{"formula": "orthorhombic NiCu₂ZnSb₂", "sg": "Pmm2", "xc": "r²SCAN", "volume [Å³/atom]": 16.4}
{"formula": "orthorhombic LaReO₂N", "sg": "Pnma", "xc": "r²SCAN", "largest atomic moment [μB]": 0.97, "magnetisation [T]": 0.00, "lead of parallel spins over the best other order [meV per magnetic atom]": -42}
{"formula": "tetragonal K₂MgSiSe₄", "sg": "I4̄2m", "xc": "G0W0@r2SCAN", "calculated excess of the least direct gap over the band gap by G0W0, before the exciton [eV]": 0.00}
{"formula": "tetragonal CsNa₄AuSn₄", "sg": "I4̄", "xc": "r²SCAN", "volume [Å³/atom]": 33.9}
{"formula": "HfSnCl6", "sg": "P-31c", "xc": "r2SCAN+rVV10", "calculated band gap [eV]": 2.44}
{"formula": "trigonal manganese dibromide", "sg": "P3̄m1", "xc": "r2SCAN+U", "magnetic moment [μB/atom]": 0.00}
{"formula": "Ni3Tl2S2", "sg": "R-3m", "xc": "r²SCAN", "volume [Å³/atom]": 17.3}
{"formula": "cubic ErIr₃B", "sg": "Pm3̄m", "xc": "PBE", "formation energy [eV/atom]": -0.67}
{"formula": "monoclinic Ga₂HfO₄", "sg": "P2/m", "xc": "PBEsol, at 300 K with vibrations", "volume at 300 K with vibrations by PBEsol [Å³ per atom]": 14.35}
{"formula": "cubic MnCoRhGa", "sg": "F4̄3m", "xc": "r²SCAN", "largest atomic moment [μB]": 3.59, "magnetisation [T]": 0.00, "size of the spin polarisation at Fermi level [%]": 0.0, "lead of parallel spins over the best other order [meV per magnetic atom]": -22, "measured": "MnCoRhGa (alloy, Fm-3m): saturation moment per atom 0.8475 μB (5 K, SQUID magnetometry)"}
{"formula": "RbLi3TiS4", "sg": "R3m", "xc": "r2SCANh", "calculated least direct gap [eV]": 4.06, "density [g/cm³]": 2.05, "energy above competing phases [meV/atom]": 21}
{"formula": "half-Heusler LiCdP", "sg": "F-43m", "xc": "r²SCAN", "density [g/cm³]": 4.41, "energy above competing phases [meV/atom]": -83}
{"formula": "trigonal Ni₂PdCl₆", "sg": "P3̄m1", "xc": "r²SCAN", "remark": "the magnetic order is undecided", "largest atomic moment [μB]": 1.60, "magnetisation [T]": 0.00}
{"formula": "CsCl-type YIr", "case": "spin polarisation off", "xc": "r²SCAN", "shear modulus [GPa]": 27, "Young's modulus [GPa]": 77}
{"formula": "cubic MgZrNi₄", "sg": "F4̄3m", "xc": "a calculation of the electrons' pair interaction (RPA screening on LDA's bands)", "screened Coulomb repulsion μ": 0.20}
{"formula": "cubic GdPd₆In", "sg": "Fm3̄m", "xc": "r²SCAN", "volume [Å³/atom]": 16.7}
{"formula": "LuIr3B2", "sg": "P6/mmm", "xc": "PBE", "density [g/cm³]": 15.99, "energy above competing phases [meV/atom]": -38, "cohesive energy [eV/atom]": 7.10, "states at Fermi level [per eV per atom]": 0.33}
{"formula": "Bi2MnO3F3", "sg": "P21", "xc": "r2SCAN+rVV10", "calculated band gap [eV]": 1.29}
{"formula": "monoclinic KLiSi₂O₅", "sg": "P2₁", "xc": "r²SCAN", "volume [Å³/atom]": 13.3, "measured": "volume 12.99 Å³/atom (150 K, diffraction)"}
{"formula": "MnPdF5", "sg": "P-1", "xc": "HSE06", "calculated least direct gap [eV]": 2.88}
{"formula": "Mn4Ta2O9", "sg": "P-3c1", "case": "double counting: following, kelvin: 600", "xc": "PBEsol+DMFT at 600 K", "magnetic ions' share of the states at the poorer edge of the gap by DMFT, taken as 0 if there is no gap or a wide band sets it [%]": 3}
{"formula": "hexagonal LaHf₄Zn₈", "sg": "P6/mmm", "xc": "PBEsol", "formation energy [eV/atom]": -0.26}
{"formula": "A-type promethium sesquioxide", "xc": "HSE06", "remark": "4f levels left out", "calculated band gap [eV]": 5.41}
{"formula": "CuTa3O8", "sg": "Amm2", "case": "no spin", "xc": "PBE", "density [g/cm³]": 8.83, "cohesive energy [eV/atom]": 6.83}
{"formula": "WC-type zirconium monosulfide", "xc": "PBE", "density [g/cm³]": 5.72, "cohesive energy [eV/atom]": 6.29, "states at Fermi level [per eV per atom]": 0.09}
{"formula": "NaAgLu2Te4", "sg": "R3m", "xc": "HSE06", "calculated least direct gap [eV]": 2.25, "density [g/cm³]": 6.60}
{"formula": "cubic Tm₆In₂B", "sg": "Fm3̄m", "xc": "PBEsol, harmonic", "lowest optical phonon at Γ (negative if imaginary) by PBEsol [cm⁻¹]": 36, "highest phonon at Γ without the LO shift by PBEsol [cm⁻¹]": 500, "lowest phonon among the waves that double the cell (negative if imaginary) by PBEsol [cm⁻¹]": 39, "most imaginary phonon (negative, or 0 if there is none) by PBEsol [cm⁻¹]": 0, "top of the phonon spectrum by PBEsol [cm⁻¹]": 526, "mean phonon frequency by PBEsol [cm⁻¹]": 137}
{"formula": "rhombohedral KNa(NO₃)₂", "sg": "R3̄", "xc": "r2SCAN+rVV10", "magnetic moment [μB/atom]": 0.00}
{"formula": "Li3Mn7Cu3P7", "sg": "Cm", "xc": "r²SCAN", "volume [Å³/atom]": 16.3}
{"formula": "monoclinic Mn₃FeSb₄", "sg": "C2/m", "xc": "r²SCAN", "volume [Å³/atom]": 21.0}
{"formula": "Ca2ScIr2", "sg": "Immm", "xc": "r²SCAN", "formation energy [eV/atom]": -0.58}
{"formula": "tetragonal ScB₄", "sg": "P4/mbm", "xc": "PBE", "formation energy [eV/atom]": -0.47}